At the DD-RSH-CAM level, AlB3N4 in No. 215 shows a calculated E_gap of 5.83 eV.

At the DFT-LDA level, Cu2InS4Si in No. 121 shows a near-Fermi-level density of states (DOS, window half-width ≈ 0.2 eV) of 0.237 states/eV per atom.

At the GGA-PBEsol level, Ni3O6Pt in No. 146 (remark: without LO-TO splitting) shows a top zone-centre optical mode of 603 1/cm.

According to GGA-PBEsol, GePbSTe in No. 8 has an orientationally averaged effective hole mass (harmonic average) of 0.130 m₀.

At the GGA-PBEsol level, Al2CoCu in No. 44 shows an average volume per atom of 12.1 Å³/atom.

At the HSE06 hybrid DFT level, Zr4PdPtSi4 in C2/m shows a near-Fermi-level density of states (DOS, window half-width ≈ 0.4 eV) of 0.432 states/eV per atom and an E_mix (ref. Zr2PtSi2 and Zr2PdSi2, both Immm) of -1.636 meV per atom.

At the SOGGA level, BaNi2Si in No. 59 shows a calculated E_gap of 0.00 eV.

According to GGA-PBEsol, MoRu9W2 in No. 164 has an elastic constant C33 of 667.0 GPa, an elastic constant C44 of 163.0 GPa, a VRH Poisson's ratio of 0.266, a v_L (polycrystal) of 6.539 km/s, a shear sound speed (polycrystalline) of 3.695 km/s and a Debye temperature Θ_D from the average sound velocity of 509.2 K.

At the r2SCAN meta-GGA level, CdPb2SnTe4 in No. 99 (under biaxial strain of -1.6% in the (110) plane) shows a near-Fermi-level density of states (DOS, window half-width ≈ 0.2 eV) of 0.070 states/eV per atom, an energy relative to the unstrained structure of 6.451 meV per atom and a half-trace of the in-plane stress tensor (compression negative) of -2.079 GPa.

According to GGA-PBEsol, Ba2H2S in No. 164 (pressurized to 4.5 GPa) has an average volume per atom of 22.4 Å³/atom.

At the DFT-LDA level, Ba2SeH2 in I4/mmm shows a formation enthalpy of -1.33 eV atom⁻¹.

According to PBEsol+DMFT, LiTi in No. 129 has a largest lasting magnetic moment of any d shell in the paramagnetic regime of 0.135 Bohr magnetons, a largest equal-time local magnetic moment of any d shell of 1.692 Bohr magnetons and a mass enhancement m*/m of 1.134.

According to OFR2, CuLiMgSn in No. 216 has an average volume per atom of 16.2 Å³/atom.

According to HSE06 hybrid DFT, Co3Mn4Ni in No. 229 has an average volume per atom of 12.9 Å³/atom.

At the AM05 level, Pb7Si in No. 160 (remark: doubtful: it includes the strain energy of another functional's geometry) shows a formation enthalpy of 0.36 eV atom⁻¹.

As measured, unstrained B3V2 (Cmcm) has a volume of 8.41 Å³/atom (diffraction). According to HSE06 hybrid DFT, B3V2 in No. 63 (uniaxial strain ε = +3% along [100]) has an average volume per atom of 8.2 Å³/atom.

At the r2SCAN meta-GGA level, AsPdSr in No. 194 shows a c-axis resistivity scaling figure of merit (ρ_0λ) of 75.82 10⁻¹⁶ Ω m².

According to GGA-PBEsol, As2Bi2HgIn in No. 6 has a min. optical phonon freq. at Γ (imag. as negative) of 34.47 1/cm.

At the r2SCAN+D4 level, Al2GaTe3 in No. 12 shows an average volume per atom of 31.6 Å³/atom.

At the HSE06 hybrid DFT level, CuNbNi6 in No. 65 shows a v_L (polycrystal) of 5.735 km/s, a shear sound speed (polycrystalline) of 2.840 km/s and a Debye temperature Θ_D from the average sound velocity of 421.6 K.

According to SG4, Ag2CaMg in No. 12 has an average volume per atom of 22.1 Å³/atom.

At the MACE-MPA-0 (machine-learned potential) level, ordered NbTiGe0.5Si0.5 in No. 99 shows a G_Hill of 65.42 GPa, an isotropic Young's modulus in the Voigt–Reuss–Hill (VRH) scheme of 171.7 GPa, an elastic constant C11 of 193.3 GPa, an elastic constant C12 of 162.6 GPa, an elastic constant C13 of 96.25 GPa and an elastic constant C33 of 278.4 GPa.

According to DD-r2SCANH, FrLuSe2 in No. 194 has a calculated E_gap of 3.26 eV.

According to GGA-PBEsol, Ag4Ga2La in No. 139 has an elastic constant C33 of 168.2 GPa, an elastic constant C44 of 23.30 GPa, a VRH Poisson's ratio of 0.364, a v_L (polycrystal) of 3.769 km/s, a shear sound speed (polycrystalline) of 1.745 km/s and a Debye temperature Θ_D from the average sound velocity of 220.0 K.